DFT results

## Si2CN4 [Aea2], +2.4% biaxial strain in the (001) plane
DFT (PBEsol) results
volume per atom: 13.8 Å3/atom

## Ga3V3N8 [P-6], +1.5% uniaxial strain along [0001]
MACE-MPA-0 (machine-learned potential) results
volume per atom: 13.4 Å3/atom

## Fe4Sn2O9F2 [C2/m]
PBE+U results
volume per atom: 13.6 Å3/atom

## SiC [I-4m2]
DFT (PBEsol) results
volume per atom: 10.6 Å3/atom
observed: SiC (R3m): volume = 10.33 Å³/atom (diffraction)

## NiMn2Fe [P4/mmm]
DFT-LDA results
volume per atom: 9.9 Å3/atom

## WZ InP
DFT (PBEsol) results
volume per atom: 25.3 Å3/atom
observed: InP (F-43m): volume = 25.03 Å³/atom (diffraction)

## ordered In0.5Ga0.5P [P6_3mc], at 2 GPa
DFT (PBEsol) results
volume per atom: 20.6 Å3/atom

## Y4P2Te3 [P-43m]
r2SCAN meta-GGA results
volume per atom: 37.1 Å3/atom

## HfTaSnS6 [P3m1]
PBE+D3(BJ) results
volume per atom: 20.8 Å3/atom

## Ge2SbAuTe5 [P3m1]
DFT (PBE) results
volume per atom: 28.1 Å3/atom

## MoSnS2Se2 [P-6m2], +2% biaxial strain in the (0001) plane
DFT-LDA results
volume per atom: 20.6 Å3/atom

## Ge5C3 [P3m1], at 8 GPa
DFT-LDA results
volume per atom: 13.8 Å3/atom

## C1b PtMnSb
revPBE results
volume per atom: 20.7 Å3/atom
observed: volume = 19.86 Å³/atom (diffraction)

## Rb2SbBr6 [Fm-3m], -1% biaxial strain in the (001) plane
MACE-MPA-0 (machine-learned potential) results
volume per atom: 37.3 Å3/atom
observed: unstrained Rb2SbBr6 (I41/amd): volume = 34.54 Å³/atom (diffraction)

## AuCu2 [P-3m1], -2% uniaxial strain along [0001]
revPBE results
volume per atom: 14.7 Å3/atom

## In2GaBN4 [P3m1]
DFT (PBEsol) results
volume per atom: 12.0 Å3/atom